First-principles data

HSE06 run on NaBaP (P4/nmm) finished: calculated min. direct gap = 1.17 eV
HSE06 run on Cd4Mn2Ba3Sb6 (I4/mmm) finished: calculated min. direct gap = 0.55 eV
r²SCAN+rVV10 run on CsHgCl3 (Pmm2) finished: calculated min. direct gap = 3.03 eV
HSE06 run on MoLi6N4 (P4_2/nmc) finished: calculated min. direct gap = 3.97 eV, volumetric mass density = 3.02 g/cm3
r²SCAN+rVV10 run on NaTaO3 (R-3c) finished: calculated min. direct gap = 3.29 eV; vs experimental value: NaTaO3 (perovskite, Pnma): band gap 4.0 eV (powder, solid-state synthesis at 850 °C)
r²SCAN+rVV10 run on Sn4SeBr6 (Cm) finished: calculated min. direct gap = 2.12 eV
HSE06 run on double perovskite YBa2SbO6 (Fm-3m) finished: calculated min. direct gap = 5.83 eV, volumetric mass density = 6.48 g/cm3, energy relative to competing phases = -95 meV per atom
HSE06 run on SnPb2F6 (Cmcm) finished: calculated min. direct gap = 4.63 eV, calculated band gap with SOC = 4.24 eV
HSE06 run on Na2Ti2Si2O9 (Pbcn) finished: calculated min. direct gap = 5.19 eV, volumetric mass density = 3.44 g/cm3, energy relative to competing phases = -13 meV per atom; vs experimental value: density 3.44 g/cm³ (lorenzenite, calculated from X-ray cell)
r2SCAN run on Al3BS6 (Cm) finished: calculated min. direct gap = 1.91 eV
HSE06 run on CrNaTe2 (P-3m1) finished: calculated min. direct gap = 1.46 eV
HSE06 run on SrB2C2 (I4/mcm) finished: calculated min. direct gap = 1.41 eV
HSE06 run on c-boron nitride finished: calculated min. direct gap = 10.59 eV; vs experimental value: BN (hexagonal layered, P63/mmc): smallest direct gap 6.36 eV (film, 300 K, photocurrent excitation spectroscopy)
HSE06 run on In2BaBr4 (Pmn2_1) finished: calculated min. direct gap = 2.31 eV
HSE06 run on PdHgCs2Br6 (I4/mmm) finished: calculated min. direct gap = 1.93 eV
HSE06 run on ordered Hf0.5Zr0.5SnO4 (P2) finished: calculated min. direct gap = 4.88 eV